AlB3N4 in P-43m (+4.5% uniaxial strain along [111], other dimensions held) was studied in DFT-PBEsol, where its computed smallest direct gap equals 3.314 eV.
W<sub>3</sub>MoSe<sub>8</sub> in #44 (-2.25% biaxial strain parallel to (010)) was studied in TPSS, where its computed smallest direct gap equals 1.064 eV.
A sheet of LaYGeI2 was studied in DFT-PBE, where its computed smallest direct gap equals 0.511 eV.
Within DFT-PBEsol, SiO<sub>2</sub> (silica) in #15 (-3% strain applied along the [010] axis) is found to have a computed smallest direct gap of 5.696 eV. In experiments on unstrained SiO2 (P42/mnm), the optical gap is 8.75 eV (single crystal, 290 K, optical absorption threshold).